DFT results

We ran PBEsol on Zn2InAl3O8 (space group R-3m) (under 12 GPa pressure) and found that its computed smallest direct gap is 3.206 eV.
We ran vdW-DF-cx on chalcopyrite MgSiN2 (+0.8% [001] uniaxial strain) and found that its computed smallest direct gap is 3.688 eV. In the lab, MgSiN2 (Pna21) shows a smallest direct gap of 6.35 eV (film, optical transmittance).
We ran GW (G₀W₀@PBE) on ScGaN2 (space group P3m1) (+4.5% biaxial strain in the (11-20) plane) and found that its computed smallest direct gap is 2.676 eV.
When anatase HfO2 (space group I4_1/amd) is calculated with PBE0, the computed smallest direct gap is 7.063 eV. Experimentally, HfO2 (monoclinic, P21/c) has a smallest direct gap of 5.61 eV (powder, 300 K, diffuse reflectance).
When SnGeS2 (space group Pmn2_1) (keeping the SnGeSe2 lattice) is calculated with r²SCAN+rVV10, the computed smallest direct gap is 1.577 eV.
We ran HSE06 on Cs2AgGaCl6 (space group Fm-3m) and found that its computed smallest direct gap is 2.150 eV.
We ran PBEsol on Ca2SrP2O8 (space group R-3m) (+3.6% uniaxial strain along [0001]) and found that its computed smallest direct gap is 5.349 eV.
We ran HSE06@PBE on NaAsSeTe (space group P3m1) and found that its computed smallest direct gap is 0.923 eV.
We ran r2SCAN on zincblende SnC (space group F-43m) and found that its computed smallest direct gap is 0.977 eV.
We ran HSE06 on InAlPAs (space group Pmm2) (+2% uniaxial strain along [100], other dimensions held) and found that its computed smallest direct gap is 1.772 eV.
When a 2D sheet of Sb4S3SeTe2 is calculated with HSE06, the computed smallest direct gap is 1.421 eV.
We ran RPBE on Y3AlO6 (space group Cm) (under 4 GPa pressure) and found that its computed smallest direct gap is 4.046 eV.
When BiNbO4 (space group Cmmm) is calculated with HSE06, the computed smallest direct gap is 2.246 eV. In experiments on BiNbO4 (P-1), the band gap is 3.36 eV (powder, diffuse reflectance).
We ran LDA on ZrPtS2Se2 (space group Pm) and found that its computed smallest direct gap is 0.592 eV.
We ran PBE on MgZnSe2 (space group P3m1) and found that its computed smallest direct gap is 1.540 eV.
We ran PBE on a 2D sheet of W2MoS5Se (-0.5% uniaxial strain along the shortest lattice vector) and found that its computed smallest direct gap is 1.766 eV.
When a 2D sheet of Re2MoS5Se is calculated with HSE06@PBE, the computed smallest direct gap is 1.100 eV.
We ran B3LYP on CdHgSe2 (space group P-4m2) (under 1 GPa pressure) and found that its computed smallest direct gap is 1.056 eV.
When CdMnGeO4 (space group Imma) (ε_biax = -1.2% in the (001) plane) is calculated with PBEsol, the computed smallest direct gap is 0.296 eV.
When Li3PS4 (space group I-42m) is calculated with r2SCAN, the computed smallest direct gap is 3.272 eV.
When tetragonal Sr2MgMoO6 (+2.4% [100] uniaxial strain, lateral dimensions fixed) is calculated with HSEsol, the computed smallest direct gap is 3.496 eV. Experimentally, unstrained Sr2MgMoO6 (I4/m) has a band gap of 2.7 eV (powder, diffuse reflectance).
We ran r2SCAN on ScGaO3 (space group R3c) (on the lattice of ScInO3) and found that its computed smallest direct gap is 3.149 eV.
When HfSi2O6 (space group C222) (ε_biax = -0.8% in the (100) plane) is calculated with PBE, the computed smallest direct gap is 5.199 eV.
When ZnSn3O4 (space group P4mm) (under 3 GPa pressure) is calculated with LDA, the computed smallest direct gap is 1.485 eV.